Computed values

crystal  symmetry  theory  result  lab value
La<sub>2</sub>NiGaSi<sub>2</sub>  #44  r2SCAN meta-GGA  σ<sub>abs</sub>/V for a small spherical nanoparticle in water at λ = 400–700 nm 15 μm²/μm³; σ<sub>abs</sub>/V for a small spherical nanoparticle in water at λ = 700–1350 nm 6.4 μm²/μm³  -
CdAlCl<sub>4</sub>  #2  r2SCAN+rVV10 shifted to the HSE06 gap  photon energy at which the direct absorption coefficient reaches 1 μm⁻¹ 4.14 eV; theoretical absorption onset relative to the band gap 0.29 eV; photon energy at which the direct absorption coefficient reaches 10 μm⁻¹ 4.18 eV; linear absorption coefficient (direct transitions, 589 nm) 0.00 per μm; maximum theoretical PV efficiency for a 0.5-micrometer-thick absorber (direct absorption only) 0.0 %  -
C4H10Cl2NOP  P21/c  r2SCAN+rVV10  average volume per atom 10.8 Å3/atom  volume = 11.45 Å³/atom (173 K, diffraction)
Li4PaS4  C2/m  r2SCAN meta-GGA  electron effective mass 9.30 m_e  -
Mo(PO4)F  C2/m  r2SCAN+U  energy offset ΔE to the next same-spin valence band 0.29 eV  -
C<sub>8</sub>H<sub>15</sub>AlN<sub>4</sub>O<sub>8</sub>P<sub>2</sub>  #2  r2SCAN+rVV10  stiffness matrix element C<sub>11</sub> 42.8 GPa; stiffness matrix element C<sub>12</sub> 19.8 GPa; stiffness matrix element C<sub>13</sub> 13.6 GPa; stiffness matrix element C<sub>22</sub> 54.5 GPa; stiffness matrix element C<sub>23</sub> 18.7 GPa; stiffness matrix element C<sub>33</sub> 28.6 GPa  -
Sb<sub>3</sub>AsTe<sub>6</sub>  #11  r2SCAN+rVV10  electron effective mass 0.18 m_e  -
Y3RhGa3  C2/m  r2SCAN meta-GGA  4d orbital population per Y atom (occupied states) 1.9; occupied Y 4d band centre relative to E<sub>F</sub> -1.83 eV; 4d orbital population per Rh atom (occupied states) 8.3; occupied Rh 4d band centre relative to E<sub>F</sub> -2.40 eV; 4s orbital population per Ga atom (occupied states) 1.1; occupied Ga 4s band centre relative to E<sub>F</sub> -6.39 eV  -
K<sub>2</sub>SbClF<sub>6</sub>  #1  r2SCAN meta-GGA  effective mass of holes in a direction inclined at 4° to [110] 7.8 m_e; effective mass of holes in a direction inclined at 3° to [1−10] 9.4 m_e  -
NiRh<sub>2</sub>Pt  #119  r2SCAN meta-GGA  log-log slope of magnetic moment versus volume 3.13; bulk modulus (K) 252 GPa  -
SrLaCu<sub>2</sub>As<sub>2</sub>  #164  r2SCAN meta-GGA  average volume per atom 21.9 Å3/atom  -
Ba2In5Ge3  P-4m2  r2SCAN meta-GGA  stiffness matrix element C<sub>11</sub> 62.7 GPa; stiffness matrix element C<sub>12</sub> 46.2 GPa; stiffness matrix element C<sub>13</sub> 27.7 GPa; stiffness matrix element C<sub>33</sub> 75.7 GPa; stiffness matrix element C<sub>44</sub> 19.6 GPa; stiffness matrix element C<sub>66</sub> 17.9 GPa  -